YV2Al4 (I4/mmm), on the lattice of YTi2Al4 | r2SCAN meta-GGA | theoretical band gap Eg 0.00 eV
AgCN (R3m, No. 160), -0.5% biaxial strain in the (11-20) plane | TPSSh | theoretical band gap Eg 4.22 eV
SrPb₂SnTe₃S (Pm, No. 6), -1% uniaxial strain along [100] | vdW-DF2 | theoretical band gap Eg 0.84 eV
alpha-MoO3 (Pnma), +0.8% biaxial strain in the (010) plane | HSE06 hybrid DFT | theoretical band gap Eg 3.36 eV [observed: unstrained MoO3 (orthorhombic alpha-MoO3, Pnma): band gap = 3.2 eV]
AlB2P3 (P63mc) | sX-LDA | theoretical band gap Eg 0.48 eV
CoAgBi6 (R-3) | AM05 | theoretical band gap Eg 0.00 eV
AgBC₄N₄ (P4̄3m, No. 215), +0.8% biaxial strain in the (001) plane | GAM | theoretical band gap Eg 4.64 eV
Ti₂Si₂O₇ (C2/m, No. 12) | PBEsol+DMFT | theoretical band gap Eg 0.66 eV
lithium cadmium iodide (LiCdI₃) (C2/m, No. 12) | CAM-B3LYP | theoretical band gap Eg 6.74 eV
Na2BeGeP2 (P3m1), on the lattice of Na2BeGeAs2 | SCAN | theoretical band gap Eg 1.33 eV
gadolinium nickel lead germanide (Gd₂Ni₈PbGe) (Immm, No. 71) | HSE06 hybrid DFT | theoretical band gap Eg 0.00 eV
CCl₃F₃Si (C2/m, No. 12) | BEEF-vdW | theoretical band gap Eg 6.19 eV
aluminum niobium oxide (AlNbO₄) (P2₁2₁2, No. 18), -1% biaxial strain in the (100) plane | HSE06 hybrid DFT | theoretical band gap Eg 3.80 eV
C₇H₆N₂S₈ (C2, No. 5) | r2SCAN+D3(BJ) (remark: doubtful: a missing or small moment may come from starting with too little spin, or none) | theoretical band gap Eg 0.00 eV
Sr3SiO (Pnma), +1.2% biaxial strain in the (001) plane | r2SCAN meta-GGA | theoretical band gap Eg 0.62 eV [observed: unstrained Sr3SiO (Pnma): band gap = 0.84 eV (powder, diffuse reflectance)]
Cs₂Zn₂SbP (Pmma, No. 51) | HSE06 hybrid DFT | theoretical band gap Eg 0.75 eV
LiVS2 (C2/m) | GGA-PBEsol | theoretical band gap Eg 0.00 eV
chalcopyrite CuGaTe₂ | HSE06 hybrid DFT | theoretical band gap Eg 1.31 eV [observed: band gap = 1.24 eV (300 K, p-type)]
intermetallic Nb₄Al₃ (I4/mmm, No. 139) | r2SCAN+rVV10 | theoretical band gap Eg 0.00 eV
intermetallic Rh₃Co₁₃ (Cmm2, No. 35), +2% biaxial strain in the (010) plane | r2SCAN meta-GGA | theoretical band gap Eg 0.00 eV
C2H6Zn (P21/c), at 2 GPa | TASK | theoretical band gap Eg 5.73 eV
CGe₁₄Si (P3m1, No. 156) | HSE06 hybrid DFT | theoretical band gap Eg 0.00 eV
In3BN2P2 (P3m1), at 1.5 GPa | GGA-PBEsol | theoretical band gap Eg 0.00 eV
WO3 (Pbcn), at 12 GPa | HSE06 hybrid DFT | theoretical band gap Eg 3.03 eV [observed: WO3 (monoclinic, P21/c) at ambient pressure: band gap = 2.8 eV]
Ti3C2 (P-3m1) | HSEsol+SOC | theoretical band gap Eg 0.00 eV
CFN (Pmmn) | HSE06+D3(BJ) | theoretical band gap Eg 7.01 eV
B₅SbAs₄ (R3m, No. 160) | evGW0@PBEsol | theoretical band gap Eg 1.21 eV
YSc2SiC (P4/mmm) | DFT-LDA | theoretical band gap Eg 0.00 eV
Sc₄Te₃Se (Cmmm, No. 65) | HSE06 hybrid DFT | theoretical band gap Eg 0.00 eV
Pd2Co3Pt2Ni (I-4m2), -1.5% biaxial strain in the (100) plane | PBEsol+DMFT | theoretical band gap Eg 0.00 eV
intermetallic Co₄CuAg (P4/mmm, No. 123) | SCAN | theoretical band gap Eg 0.00 eV
intermetallic FeRh₄AuGa₂ (P4/mmm, No. 123), +3% biaxial strain in the (001) plane, other dimensions held | GGA-PBEsol | theoretical band gap Eg 0.00 eV